DFT results

compound & space group & case & method & volume [Å³/atom] & measured \\
\hline
alpha-Zr & P6₃/mmc & uniaxial strain ε = +1% along [0001] & GGA-PBEsol & 22.5 & unstrained Zr (P63/mmc): volume 23.28 Å³/atom (diffraction) \\
PbZrO₃ & P4mm & biaxially strained by -1.5% in the (100) plane & CHGNet 0.3.0 (machine-learned potential) & 15.0 & unstrained PbZrO3 (Pbam): volume 14.25 Å³/atom (300 K, diffraction) \\
Mg & Im-3m & - & PBEsol+SOC & 22.4 & Mg (P63/mmc): volume 23.79 Å³/atom (diffraction) \\
CsCl-type MgAg & - & at a pressure of 16 GPa & GGA-PBEsol & 15.2 & MgAg (Pm-3m) at ambient pressure: volume 18.16 Å³/atom (diffraction) \\
Pt2Hg3Sn & R3m & - & optB88-vdW & 23.5 & - \\
Ga₃Ge & P6₃/mmc & - & MACE-MPA-0 (machine-learned potential) & 19.0 & - \\
In₇AlN₇As & Pm & - & GGA-PBEsol & 16.0 & - \\
VNbO₄ & Cmmm & biaxially strained by +2% in the (010) plane & GGA-PBEsol & 11.1 & - \\